DFT results

Task: estimate the PET-MAD-S 1.6 (machine-learned potential) result for the (110) face of LiAlH₄ (LAH) in P4̄3m (8.5 Å thick layer).
Answer: surface energy σ 0.2 J/m^2

Q: What does r2SCAN give for C2 Mo3 N2 Ti1 in P3̄m1?
A: The formation energy per atom is -0.5 eV/atom.

Task: estimate the PBE result for the (010) surface of Cd3ZnS2Se2 in Cm (6.3 Å film).
Answer: E_vac − E_CBM 4.1 eV

In the lab, Al1 Cu1 (C2/m) shows a volume of 14.03 Å³/atom (diffraction).
Task: estimate the PBEsol result for Al1 Cu1 in P6̄m2.
Answer: atomic volume 13 Å³/atom

Q: What does PBE give for Mn6 Se5 Te1 in R32?
A: The unit-cell parameter a is 6.644 Å and the cell parameter along the c axis is 18.61 Å.

Task: estimate the revPBE result for C40 tantalum digermanide.
Answer: electronic density of states near the Fermi level (within about 0.4 eV) 0.326 states/eV per atom

Q: What does LDA give for Ge substituting for As (site 2 of 5) in In5GaPAs5 in P3m1 (1 in 15)?
A: The energy of substitution is 1.1 eV.

Q: What does PET-OMat-S (machine-learned potential) give for the (100) face of ordered Ta₀.₅Nb₀.₅N in Amm2 (7.4 Å thick layer)?
A: The surface energy σ is 2.7 J/m^2.

Q: What does AM05 give for Mn substituting for Fe (13-fold site) in Fe₂P (diiron phosphide) in P4/nmm (12.5% Mn substitution)?
A: The electronic density of states near the Fermi level (within about 0.4 eV) is 1.016 states/eV per atom, the spin polarization near the Fermi level is -53.34 %, the total spin moment per cell is 12.17 Bohr magnetons and the highest spin magnetic moment among all atomic sites is 2.493 Bohr magnetons.

Q: What does LDA give for the (010) face of Ag1 Se1 in C2/c (4.1 Å thick layer)?
A: The calculated bandgap energy is 0.0 eV.

As measured, CsCl (Pm-3m) has an electronic permittivity of 2.62 (square of refractive index) and a refractive index of 1.6377 (CsCl type, at 656 nm).
Task: estimate the PBEsol result for α-CsCl in Pm-3m.
Answer: mean clamped-ion dielectric constant 2.974, directionally averaged long-wavelength refractive index 1.725 and birefringence (ne − no) 0.000

Q: What does LDA give for a neutral N vacancy (next to 6 Ti) in HfTi2N3 in P-3m1 (24-atom cell, from the pure elements) (remark: doubtful: it includes the strain energy of another functional's geometry)?
A: The formation energy is 4.0 eV.

Task: estimate the Stillinger-Weber (force field) result for the (10-10) surface of Cd6S3TeSe2 in P31m (19.5 Å film).
Answer: surface energy σ 0.8 J/m^2

Q: What does LDA give for the (112̄0) face of C1 In2 S1 in P3m1 (5.7 Å thick layer)?
A: The E_vac − E_CBM is 4.9 eV.

As measured, WS2 (R3m) has an ionisation energy of 5.74 eV (film, 1 layer).
Q: What does rev-vdW-DF2 give for an atomically thin sheet of rhombohedral tungsten disulphide (3-layer stack) (remark: doubtful)?
A: The ionization potential (IP) is 5.3 eV.

Q: What does PW91 give for Co1 Mn1 Ni2 in Pmmm?
A: The electronic density of states near the Fermi level (within about 0.2 eV) is 0.806 states/eV per atom, the mean Fermi velocity ⟨vF⟩ is 2.997 10⁵ m/s, the spin polarization near the Fermi level is -34.78 % and the highest spin magnetic moment among all atomic sites is 3.301 Bohr magnetons.

Q: What does PBEsol give for the (100) face of Co2 Ni1 Si6 in I4/mmm (5.6 Å thick layer)?
A: The surface energy σ is 1.9 J/m^2.

Q: What does HSE06@PBE give for the (010) face of Al1 Ga1 In1 P3 in Cm (6.0 Å thick layer)?
A: The calculated bandgap energy is 1.4 eV.

Task: estimate the PBEsol result for Ge1 Ni2 Pt6 Si3 in Pm.
Answer: electronic density of states near the Fermi level (within about 0.4 eV) 0.283 states/eV per atom

Q: What does r2SCAN give for C6 N9 Nb13 Ta2 in Cm (closely spaced dopants)?
A: The unit-cell parameter a is 7.723 Å, the cell length b is 8.979 Å, the cell parameter along the c axis is 10.03 Å and the shortest Ta–Ta distance is 2.854 Å.

Task: estimate the RPBE result for the (100) face of In1 N4 Sc2 Y1 in I4̄m2 (11.6 Å thick layer) (remark: doubtful: it includes the strain energy of another functional's geometry).
Answer: surface energy σ 0.8 J/m^2

Q: What does PBE give for the (100) surface of GaAlN2 in Pmn21 (9.5 Å film)?
A: The mean nearest-neighbor separation is 1.873 Å, the extent of the slab's atomic coordinates along the surface normal is 8.044 Å and the minimum distance between any two atoms is 1.796 Å.

Q: What does r2SCAN give for a thin film exposing the (101) face of Ca1 Fe2 P2 (~7 Å thick) (remark: doubtful)?
A: The E_vac − EF is 4.7 eV.

Q: What does PET-MAD-S 1.6 (machine-learned potential) give for a neutral Sn vacancy in Cu4 Mg1 Sn1 in F4̄3m (24-atom supercell, elemental reference states)?
A: The formation energy is 1.7 eV.